GeO4Ti in Cmmm, lattice fixed to that of GeSiO4
functional: B3LYP
calculated smallest direct gap: 3.509 eV

InP in P-6m2
functional: r²SCAN
volume: 21.6 Å³ per atom
experiment: InP (F-43m): volume = 25.03 Å³/atom (diffraction)

MgO6Sn2Zn in R3, under 6 GPa pressure
functional: PBEsol
lowest optical phonon at the zone centre (negative if imaginary): 137.8 cm⁻¹
mean electronic relative permittivity: 4.232
long-wavelength refractive index (mean over directions): 2.057
birefringence (extraordinary less ordinary index): -0.079

FeMoPAs in P3m1
functional: WC
density of states at the Fermi level: 0.659 states/eV per atom
mean Fermi velocity: 2.830 10⁵ m/s

MoAg in Cmmm, -2.4% biaxial strain in the (010) plane
functional: PBE
calculated band gap: 0.00 eV

Fe9Pd2Pt in Cmmm, sheared by +3.6% between the [100] and [010] axes
functional: LDA
density of states within about 0.4 eV of the Fermi level: 1.397 states/eV per atom
spin polarisation near the Fermi level: -15.06 %
largest spin moment on one atom: 2.501 μB

PbZnNCl in P3m1
functional: LDA
volume: 21.2 Å³ per atom

AlB3N2P2, 2D form, +1.5% equibiaxial in-plane strain
functional: PBEsol
remark: doubtful
electron affinity: 3.74 eV